Simulation summary

| formula | symmetry | system | method | remark | result | lab value |
|---|---|---|---|---|---|---|
| Cu29Se4 | P4mm | - | r2SCAN+rVV10 | - | ΔH$_f$ -0.02 eV atom⁻¹ | - |
| SnNi$_8$P$_{24}$ | Pm$\bar{3}$, cubic | - | DFT-r2SCAN | - | G-modulus 74 GPa; Young's modulus E 186 GPa | - |
| PtSr$_2$O$_3$ | Pmm2, orthorhombic | - | DFT-HSE06 | - | calculated smallest valence-to-conduction band separation at the same k-point 1.91 eV; calculated band gap with SOC 1.73 eV | - |
| L21 SnNbNi$_2$ | - | - | DFT-r2SCAN | - | D$_{calc}$ 9.40 g/cm^3; formation energy ΔE$_{cp}$ relative to the most competing phases 88 meV/atom; cohesive energy 4.95 eV atom⁻¹; DOS at the Fermi level 0.51 per eV per atom | density 9.34 g/cm³ (AlCu2Mn type, powder, X-ray density) |
| Au2InTe6 | P-31m | (0001) surface | DFT-r2SCAN | - | surface energy 0.11 J/m^2 | - |
| BiKTe$_2$ | R$\bar{3}$m, rhombohedral | - | DFT-r2SCAN | - | G-modulus 17 GPa; Young's modulus E 42 GPa | - |
| Tl$_3$O$_5$Br | P2$_1$, monoclinic | - | DFT-r2SCAN | - | net magnetic moment μ 0.00 Bohr magnetons per atom | - |
| CrRb$_3$Se$_4$ | Pnma, orthorhombic | - | r2SCAN+rVV10 | - | net magnetic moment μ 0.12 Bohr magnetons per atom | - |
| NiBa$_4$O$_6$ | R$\bar{3}$c, rhombohedral | - | r2SCAN+rVV10 | - | net magnetic moment μ 0.00 Bohr magnetons per atom | - |
| ScCoRhGa | F-43m | (110) surface | DFT-r2SCAN | - | workfunction 4.14 eV | - |
| SrSi4O9 | Pbcm | - | DFT-r2SCAN | - | bulk modulus 44 GPa | - |
| Ba$_3$PO$_2$N$_2$H(111) surface | C2/c, monoclinic | - | HSE06, as a correction to r2SCAN | about 1.7 eV more on a face of like energy | IP (HSE06, most stable facet) 2.36 eV; EA (HSE06) -1.29 eV | - |
| ordered Hg$_{0.5}$Cd$_{0.5}$O | R$\bar{3}$m, rhombohedral | - | DFT-HSE06 | - | volume 16.6 Å^3/atom | Hg0.5Cd0.5O (C2/m): volume 15.04 Å³/atom (diffraction) |
| Cs2PdGeO4 | P42/m | (101) surface | DFT-r2SCAN | - | surface energy 0.33 J/m^2 | - |
| MgZnSe4 | P21/c | interstitial H | the study of a defect (r2SCAN, against HSE06's band edges) | - | defect formation energy E$_f$ (E$_F$ at midgap, most favorable chemical potentials) 1.39 eV | - |
| Ca3Lu2Ge5 | Pbcm | - | DFT-r2SCAN | - | G-modulus 46 GPa; Young's modulus E 111 GPa | - |
| CaPb3Ru4O14 | R-3m | (10-14) surface | DFT-r2SCAN | - | surface energy 1.08 J/m^2 | - |
| Ga$_7$MnAg$_8$O$_8$S$_8$ | P1, triclinic | - | DFT-r2SCAN | the magnetic order is undecided | maximum local moment m$_{max}$ 3.32 μ_B; saturation magnetization 0.08 T; magnetic energy difference ΔE = E$_{other}$ − E$_{FM}$ (lowest-energy other order) 0.0 meV per magnetic atom | - |
| W$_3$K$_2$S$_4$ | Pm$\bar{3}$m, cubic | - | DFT-r2SCAN | - | ΔH$_f$ -0.75 eV atom⁻¹ | - |
| WTa$_{27}$CdSi$_8$N$_{40}$ | R3m, rhombohedral | - | DFT-r2SCAN | - | volume 11.0 Å^3/atom | - |
| orthorhombic GdCuMg14Se16 | Fmm2 | - | DFT-r2SCAN | - | volume 20.9 Å^3/atom | - |
| ScLaS$_2$ | R$\bar{3}$m, rhombohedral | - | DFT-r2SCAN | - | G-modulus 48 GPa; Young's modulus E 123 GPa | - |
| AlNi$_2$Si$_3$ | Pn$\bar{3}$m, cubic | - | DFT-r2SCAN | - | ΔH$_f$ -0.47 eV atom⁻¹ | - |
| MnFeSi | P-62m | - | DFT-r2SCAN | - | maximum local moment m$_{max}$ 3.16 μ_B; saturation magnetization 1.60 T; magnitude of the spin polarisation P at the Fermi energy 55 %; magnetic energy difference ΔE = E$_{other}$ − E$_{FM}$ (lowest-energy other order) 74 meV per magnetic atom | - |